compound, symmetry, system, lab value, theory, remark, result
tetragonal HfZrSr2O6, P4/mbm, -, -, PBEsol, doubtful, hole effective mass (harmonic mean over directions) 2.603 m0
cubic CuAl, Pm-3m, -, CuAl (C2/m): volume 14.03 Å³/atom (diffraction), CHGNet 0.3.0 (machine-learned potential), -, V/N 13.3 Å³/atom
rhombohedral InAlPAs, R3m, "+1.6% biaxial strain parallel to (11-20), zero out-of-plane strain", -, LDA, -, hole effective mass (harmonic mean over directions) 0.163 m0; mean in-plane stress (negative in compression) 2.611 GPa
orthorhombic Cr2OSBr2, Pmm2, -, -, r2SCAN+rVV10, -, cell length a 3.381 angstrom; b-axis length 4.450 angstrom; c 8.060 angstrom; ρ 4.271 g/cc; average nearest-neighbor distance ⟨dNN⟩ 2.284 angstrom